Simulation summary

We ran PBEsol on zinc-blende InP (-1.5% axial strain in the [110] direction) and found that its density is 4.798 g/cm³, its mean distance to the nearest neighbour is 2.536 Å, its shortest distance from P to its first shell of neighbours is 2.536 Å, its longest distance from P to its first shell of neighbours is 2.544 Å and its mean transverse strain is 0.419 %. In experiments on unstrained InP (cubic, F-43m), the density is 4.79 g/cm³.

When CuCd$_{2}$GaS$_{4}$ (space group I-42m) (under biaxial strain of -3.6% in the (100) plane, other dimensions fixed) is calculated with HSE06, the calculated smallest direct gap is 2.028 eV.

When LiCdCoF$_{6}$ (space group P-31c) (ferromagnetically ordered) is calculated with HSE03, the magnetic moment is 0.44 μB/atom.

When Co$_{2}$AlSi$_{2}$ (space group P-3m1) is calculated with TPSS, the density of states within about 0.2 eV of the Fermi level is 0.288 states/eV per atom.

We ran r²SCAN+D3(BJ)-ATM on In$_{2}$GeSiO$_{7}$ (space group Cm) and found that its formation energy is -2.20 eV/atom.

When NiSiC (space group F-43m) is calculated with PBEsol, the volume is 10.4 Å³/atom.

When RbTlBi2O4 (space group C2) (-2% uniaxial strain along [100]) is calculated with PBE+D3(BJ) (remark: doubtful: the k-points may have missed a band edge, or a crossing of bands), the electron effective mass is 0.65 m_e.

When ε-TiH$_{2}$ (space group I4/mmm) is calculated with r2SCAN, the density of states within about 0.2 eV of the Fermi level is 0.332 states/eV per atom.

We ran PET-OMat-S (machine-learned potential) on Cd$_{4}$Te$_{3}$Se (space group R3m) and found that its shear modulus (Hill average) is 14.02 GPa, its Young's modulus (Hill average) is 37.47 GPa, its elastic constant C11 is 58.95 GPa, its elastic constant C12 is 30.52 GPa, its elastic constant C13 is 26.31 GPa and its elastic constant C33 is 59.44 GPa.

When Hf$_{2}$ZrTiO$_{8}$ (space group R3m) (at 6 GPa) is calculated with PBE, the electron effective mass is 2.46 m_e.

We ran LDA on SnZn$_{2}$Se$_{2}$Te (space group P3m1) (remark: doubtful: it relaxed to a cell whose proportions differ from the given one's by over 8%) and found that its volume is 21.7 Å³/atom.

We ran rev-vdW-DF2 on ScGe$_{2}$SbSe$_{5}$ (space group P3m1) (+3% axial strain in the [1-100] direction) and found that its energy relative to the unstrained cell is 3.695 meV/atom and its uniaxial stress, positive in tension is 1.471 GPa.

When TaWS$_{3}$Te (space group P3m1) is calculated with rev-vdW-DF2, the volume is 20.2 Å³/atom.

When Ca2ZnO3 (space group Immm) (+1.2% biaxial strain in the (001) plane) is calculated with PBE, the lattice constant a is 3.333 Å, the lattice constant b is 4.817 Å, the lattice constant c is 9.737 Å, the density is 4.111 g/cm³, the mean distance to the nearest neighbour is 2.278 Å and the shortest distance from O to its first shell of neighbours is 2.244 Å.

We ran PBEsol on hexagonal InN (+1.5% (0001) biaxial strain) and found that its lattice constant a is 3.584 Å, its lattice constant c is 5.634 Å, its density is 6.827 g/cm³, its mean distance to the nearest neighbour is 2.168 Å, its shortest distance from N to its first shell of neighbours is 2.168 Å and its longest distance from N to its first shell of neighbours is 2.169 Å. As measured, unstrained InN (P63mc) has a = 3.545 Å (300 K). As measured, unstrained InN (hexagonal, P63mc) has a density of 6.88 g/cm³ (298 K).

We ran vdW-DF-C09 on ScAgBr$_{4}$ (space group P2/m) (-2.4% axial strain in the [001] direction) and found that its hole mass (harmonic mean over directions) is 0.957 m_e, its energy relative to the unstrained cell is 1.596 meV/atom and its uniaxial stress, positive in tension is -0.761 GPa.

When TiO2 (space group P3221) (-0.75% biaxial strain in the (0001) plane) is calculated with rigid-ion Morse (force field), the volume is 19.1 Å³/atom. Experiment gives unstrained TiO2 (P42/mnm) a volume of 10.38 Å³/atom (diffraction).

When ScCl$_{3}$ (space group R-3) (+3% (0001) biaxial strain) is calculated with LDA (remark: doubtful), the electron effective mass is 3.49 m_e.

We ran PBEsol on face-centered cubic Ir and found that its lattice constant a is 3.833 Å, its density is 22.67 g/cm³ and its mean distance to the nearest neighbour is 2.711 Å. Experiment gives it a = 3.84 Å and a density of 22.4 g/cm³ (298 K, rounded value).

We ran r2SCAN on B2 CoFe (space group Pm-3m) (at 15 GPa) and found that its volume is 10.7 Å³/atom. When CoFe (Pm-3m) at ambient pressure is measured, the volume is 11.66 Å³/atom (diffraction).

When MgBe$_{4}$SSe$_{4}$ (space group Imm2) is calculated with PBE+SOC (remark: doubtful: it includes the strain energy of another functional's geometry), the formation energy is -0.88 eV/atom.

When LaPd3B (space group Pm-3m) (at 4 GPa) is calculated with r2SCAN, the volume is 16.5 Å³/atom. In experiments on LaPd3B (Pm-3m) at ambient pressure, the volume is 15.13 Å³/atom (diffraction).

We ran r2SCAN on sulvanite Cu3NbS4 (space group P-43m) and found that its shear modulus (Hill average) is 26.07 GPa, its Young's modulus (Hill average) is 64.84 GPa, its elastic constant C11 is 97.13 GPa, its elastic constant C12 is 14.62 GPa and its elastic constant C44 is 19.01 GPa.

We ran PBEsol on Zr3TiN4 (space group Pm-3m) and found that its bulk modulus is 272 GPa.

When GaAlN$_{2}$ (space group P3m1) (+0.8% (0001) biaxial strain) is calculated with PET-OMat-S (machine-learned potential), the volume is 11.3 Å³/atom.

When CoNiCu$_{2}$ (space group P4mm) is calculated with LDA, the lattice constant a is 2.447 Å, the lattice constant c is 6.992 Å, the density is 9.703 g/cm³, the mean distance to the nearest neighbour is 2.413 Å, the shortest distance from Cu to its first shell of neighbours is 2.447 Å and the longest distance from Cu to its first shell of neighbours is 2.499 Å.

We ran PBE on AgFeO$_{2}$ (space group Cmcm) (+1% axial strain in the [100] direction) and found that its longest distance from O to its first shell of neighbours is 2.101 Å and its mean transverse strain is -0.236 %.

When WRu (space group P4/mmm) is calculated with RPBE, the calculated band gap is 0.00 eV. When WRu (phase not stated) is measured, the band gap is 0 eV (a metal, no gap).

We ran r²SCAN+rVV10 on rock-salt LaP (space group Fm-3m) (remark: doubtful: the gap is so narrow that the bands may be crossed or inverted) and found that its calculated smallest direct gap is 0.301 eV.

We ran PBE on BaMnSb$_{2}$ (space group I4/mmm) (under uniaxial strain of +1.5% in the [110] direction, other dimensions fixed) and found that its largest spin moment on one atom is 3.792 μB, its energy relative to the unstrained cell is 1.667 meV/atom and its uniaxial stress, positive in tension is 1.133 GPa. Measurements on BaMnSb2 (I4/mmm) find an ordered moment of 3.95 μB (for Mn, at 4 K, by neutron diffraction, on a single crystal).

When WVO$_{4}$ (space group P2$_{1}$/c) (non-spin-polarized) is calculated with LDA+U (remark: doubtful: it includes the strain energy of another functional's geometry), the energy relative to the ferromagnetic start is 820.2 meV per V atom.

We ran PBE on NbWO$_{5}$ (space group I4mm) and found that its formation energy is -2.26 eV/atom.